Computed values

At the SevenNet-l3i5 (machine-learned potential) level, hexagonal InGaO3 in P63/mmc shows a volume of 12.0 Å³ per atom. Experimentally, InGaO3 (P63/mmc) has a volume of 11.42 Å³/atom (diffraction).
At the TASK level, ordered In0.25Ga0.5Al0.25As in Cm, No. 8 (+1.5% uniaxial strain parallel to [001]) shows an electron effective mass of 0.10 electron masses.
According to rSCAN, Ge2ZrTiO6 in R3m (-1.2% uniaxial strain along [0001]) has a computed band gap of 2.68 eV.
At the PBEsol level, Fe3Ni2 in C2/m (-0.75% uniaxial strain along [001]) shows a volume of 10.9 Å³ per atom.
According to PBEsol, ordered BeZnS0.5Te1.5 in Cm, No. 8 (+2% (001) biaxial strain) has an energy relative to the unstrained cell of 5.634 meV/atom and a mean in-plane stress, positive in tension of 2.011 GPa.
At the SCAN level, CsCl-type ruthenium monoaluminide (under an applied pressure of 4 GPa) shows a volume of 12.8 Å³ per atom. Experimentally, RuAl (Pm-3m) at ambient pressure has a volume of 13.39 Å³/atom (diffraction).
According to PBE, Co3 Ni1 Ru4 in P4/mmm, No. 123 has a magnetic moment of 0.69 μB per atom.
At the vdW-DF-cx level, rock-salt columbium carbide shows a computed band gap of 0.00 eV. Measurements on it find a band gap of 0 eV (NaCl type, a metal, no gap).